## RaCrS$_2$ (P4/nmm), +4.5% equibiaxial strain in (001)
PBEsol results
density of electronic states g(E) within roughly 0.2 eV on either side of the Fermi level: 0.222 states/eV per atom
spin polarization P close to the Fermi level: 94.28 %
largest local spin magnetic moment μ$_{spin}$: 3.474 μB
E$_{MAE}$ (easy axis > 0): 0.072 meV per atom
MAE per unit volume (positive for easy-axis anisotropy): 0.447 MJ/m³
orbital moment of the most magnetic element: -0.026 μB

## Ce$_3$Pt$_4$Ge$_2$Si$_2$ (Immm), under an applied pressure of 1.5 GPa
PBEsol results
total magnetic moment per atom: 0.0 μB/atom

## TaRuCu$_3$Pt (Cm), ordered Cm structure with 33% unlike-atom pairs
HISS results
calculated E$_{gap}$: 0.0 eV

## ZrTiAs$_2$Se$_2$ (C2/m)
vdW-DF-cx results
remark: doubtful: it includes the strain energy of another functional's geometry
energy relative to the ordered Imm2 structure: 0.329 meV per atom

## Hf2Ti3Fe (R-3m)
MACE-MPA-0 (machine-learned potential) results
softest optical mode frequency at q = 0 (negative if unstable): 57.14 1/cm

## SrGaSiH (P3m1), -1.2% equibiaxial strain in (10$\bar{1}$0)
HSE06 results
remark: doubtful: two programs disagree under PBEsol
average nearest-neighbour interatomic distance: 2.097 Å
shortest Ga–X distance (X in the first shell): 1.748 Å
maximum first-shell Ga–neighbour separation r$_{max}$: 1.748 Å

## ScCu$_2$O$_4$ (I4$_1$/a)
PBEsol results
density of electronic states g(E) within roughly 0.4 eV on either side of the Fermi level: 0.418 states/eV per atom
spin polarization P close to the Fermi level: 26.18 %
largest local spin magnetic moment μ$_{spin}$: 0.209 μB

## SnSi$_4$C (Imm2), (001) plane strained biaxially by -3.6%, remaining dimensions unchanged
PBEsol results
density of electronic states g(E) within roughly 0.2 eV on either side of the Fermi level: 0.232 states/eV per atom
strain energy E$_s$: 36.21 meV per atom
average in-plane normal stress (+ tensile, − compressive): -9.484 GPa

## Ti$_2$Ir$_2$Co$_2$CdGa (P$\bar{4}$m2)
r2SCAN results
remark: doubtful: the run may have ended in a false, metastable or unconverged electronic or spin state
formation energy: -0.4 eV atom⁻¹

## VRh$_2$ (I4/mmm)
HSE06 results
compression modulus: 263 GPa

## CuHg$_2$GaS$_4$ (Aem2)
BEEF-vdW results
remark: doubtful: it includes the strain energy of another functional's geometry
formation energy: -0.3 eV atom⁻¹

## Mn$_3$Ge (Pm$\bar{3}$m), magnetic configuration: parallel
OFR2 results
density of electronic states g(E) within roughly 0.2 eV on either side of the Fermi level: 1.058 states/eV per atom
average Fermi velocity: 2.044 10⁵ m/s
spin polarization P close to the Fermi level: 40.82 %
largest local spin magnetic moment μ$_{spin}$: 1.863 μB
expt.: Mn3Ge (hexagonal, P63/mmc): ordered moment 2 μB (for Mn, neutron diffraction)

## Ru$_6$PtPd (Fm$\bar{3}$m), using the Fe$_6$PtPd cell parameters
WC results
calculated E$_{gap}$: 0.0 eV

## MnAl12 (Im-3)
rMS-RPBEl results
density of electronic states g(E) within roughly 0.4 eV on either side of the Fermi level: 0.278 states/eV per atom

## PbHSeBr (P63mc)
HSE06 results
calculated E$_{gap}$: 3.3 eV

## Ga5AlN2As4 (Cm)
r2SCAN results
unit-cell parameter a: 15.98 Å
cell parameter along the b axis: 3.746 Å
unit-cell parameter c: 7.578 Å
density: 5.296 g cm⁻³
average nearest-neighbour interatomic distance: 2.164 Å
conventional-cell β: 103.5 °

## Hf$_2$SnS$_4$Se$_2$ (P3m1), +0.75% equibiaxial strain in (0001)
HSE06+D3(BJ) results
optical absorption threshold at 10 per micron: 2.581 eV
reflectance R at λ = 589 nm: 27.63 %
589 nm refractive index: 3.216
optical extinction coefficient at a wavelength of 589 nm: 0.011
193 nm refractive index: 2.504
optical extinction coefficient at a wavelength of 193 nm: 1.679

## MgGaSiN$_3$ (Cc), +2% equibiaxial strain in (001)
r2SCAN results
calculated direct band gap: 3.894 eV

## Nb$_2$Co$_2$GaBi (I$\bar{4}$2d)
r²SCAN+rVV10 results
mean atomic volume: 17 Å3/atom

## CdPbO$_3$ (R$\bar{3}$)
B1WC results
calculated E$_{gap}$: 1.1 eV

## NbW$_2$Re$_4$ (I4mm)
SCAN+rVV10 results
formation energy: 0.0 eV atom⁻¹

## orthorhombic PVO$_4$ (Cmcm), AFM ↑↑↓↓
LDA results
total magnetic moment per atom: 0.0 μB/atom

## PbSrPBr (R3m), +0.5% uniaxial strain along [1-100]
rev-vdW-DF2 results
conduction-band effective mass: 0.27 m₀

## F (R$\bar{3}$m), under an applied pressure of 2 GPa
r²SCAN+D3(BJ) results
remark: doubtful: two programs disagree under rVV10
m$_h$* (harmonic average over directions): 3.342 m₀

## A-Gd$_2$O$_3$
rigid-ion Morse (force field) results
mean atomic volume: 15 Å3/atom
expt.: Gd2O3 (Ia-3): volume 15.70 Å³/atom (diffraction)

## Sr3CoPtO6 (R-3c)
r2SCAN results
calculated E$_{gap}$: 0.0 eV

## Cu$_2$HfSSe$_2$ (C2/m), +2.4% uniaxial strain parallel to [010]
PBEsol results
mean atomic volume: 20 Å3/atom

## Nb$_4$VRh$_5$ (P4/mmm), +1.5% equibiaxial strain in (001)
PBEsol results
mean atomic volume: 15 Å3/atom

## 211 MAX phase Ti$_2$AlC
MS-PBEl results
mean atomic volume: 14 Å3/atom

## LaYMn4Si4 (Cmmm)
PET-OMat-S (machine-learned potential) results
mean atomic volume: 16 Å3/atom

## AlB2-type CrB$_2$, +2% equibiaxial strain in (0001)
vdW-DF2 results
remark: doubtful: it relaxed to a cell whose proportions differ from the given one's by over 8%
mean atomic volume: 8 Å3/atom
expt.: unstrained CrB2 (P6/mmm): volume 7.82 Å³/atom (diffraction)

## CaAl$_2$Te$_4$ (I422)
r2SCAN results
m$_h$* (harmonic average over directions): 0.511 m₀